First-principles data

Compound & Symmetry & Case & Method & Remark & Result & expt. \\
\hline
ReNiSn & P-43m & at 20 GPa & DFT-PBEsol & - & reflectance at 589 nm 55.80 %; refractive index at 589 nm 3.679; extinction coefficient at 589 nm 3.376; refractive index at 193 nm 1.668; extinction coefficient at 193 nm 2.545 & - \\
C20H12Br2N4O4 & Cc & - & rVV10 & - & volume 10.9 Å³ per atom & - \\
CrRu2 & C2/m & -1.2% biaxial strain in the (001) plane & DFT-PBEsol & - & volume 12.5 Å³ per atom & - \\
V2FePt5 & P-4m2 & - & DFT-PBEsol & doubtful & volume 14.0 Å³ per atom & - \\
Sr$_{2}$InBi$_{5}$ & Cmmm & - & BLYP & - & formation energy -0.42 eV per atom & - \\
BeHg2SeTe2 & Imm2 & - & DFT-PBEsol & - & volume 27.8 Å³ per atom & - \\
ilmenite-type MnGeO3 & R-3 & -1.5% biaxial strain in the (0001) plane & DFT-PBEsol & - & calculated band gap 1.10 eV & - \\
Ca$_{2}$MgAg$_{4}$Ga$_{3}$ & P-4m2 & - & rMS-RPBEl & - & density of states within about 0.2 eV of the Fermi level 0.448 states/eV per atom & - \\
MgCu$_{2}$GeSe$_{4}$ & I-4 & at the lattice parameters of MgCu$_{2}$SnSe$_{4}$ & DFT (r2SCAN) & - & mean distance to the nearest neighbour 2.473 Å; mean distance from the Ge site to its 4 nearest neighbours 2.446 Å & - \\
Co$_{2}$Ni & C2/m & - & SevenNet-0 (machine-learned potential) & - & bulk modulus 158 GPa & - \\
TiMo$_{3}$Se$_{5}$Te$_{3}$ & Cm & - & rev-vdW-DF2 & - & volume 22.6 Å³ per atom & - \\
Sn$_{2}$ZrSe$_{5}$Te & P3m1 & - & r2SCAN+rVV10 & - & density of states within about 0.2 eV of the Fermi level 0.133 states/eV per atom & - \\
Be8CoIrAl2 & P-4m2 & - & LAK & - & hole mass (harmonic mean over directions) 0.302 m_e & - \\
InSnO$_{3}$ & P-31m & - & SevenNet-0 (machine-learned potential) & - & formation energy -1.41 eV per atom & - \\
Fe3Al & Fm-3m & - & DFT (r2SCAN) & - & density of states within about 0.2 eV of the Fermi level 0.951 states/eV per atom; mean Fermi velocity 3.015 10⁵ m/s; spin polarisation near the Fermi level -64.96 %; largest spin moment on one atom 2.605 μB & ordered moment = 2.14 μB (ordered bcc, for Fe, Fe site with eight Fe neighbours) \\
Au$_{2}$NiSn & R3m & sheared by +1.8% between the [1-100] and [0001] axes & PBEsol+SOC & - & density of states within about 0.2 eV of the Fermi level 0.563 states/eV per atom; mean Fermi velocity 5.944 10⁵ m/s & - \\
Ti$_{2}$Cu$_{3}$ & I4/mmm & sheared by +2.25% between the [001] and [100] axes & HISS & - & density of states within about 0.2 eV of the Fermi level 0.374 states/eV per atom; spin polarisation near the Fermi level -10.15 %; largest spin moment on one atom 0.795 μB & - \\
TlNiRhCl6 & P-31m & - & r2SCAN+rVV10 & - & magnetic moment 0.22 μB per atom & - \\
hexagonal close-packed Mo & - & - & r2SCAN-L & - & volume 16.1 Å³ per atom & Mo (Im-3m): volume = 15.57 Å³/atom (diffraction) \\
Ba$_{2}$SrAg$_{3}$In$_{9}$ & Fmm2 & - & hybrid DFT (HSE06) & - & density of states within about 0.4 eV of the Fermi level 0.375 states/eV per atom & - \\
Mg$_{2}$AgO$_{6}$I & R3 & R3 ordering, 88% unlike pairs & vdW-DF-cx & doubtful: it includes the strain energy of another functional's geometry & energy relative to the R3 order with 100% unlike pairs 11.74 meV/atom & - \\
Sc2TaVO8 & Amm2 & - & hybrid DFT (HSE06) & - & calculated smallest direct gap 4.879 eV & - \\
ordered GeTe$_{0.5}$S$_{1.5}$ & C2 & -0.5% uniaxial strain parallel to [010] & DFT (r2SCAN) & - & calculated band gap 1.87 eV & - \\
Bi$_{3}$Se$_{4}$ & R-3m & under an applied pressure of 0.5 GPa & r2SCAN+D3(BJ) & - & change in volume -1.507 % & - \\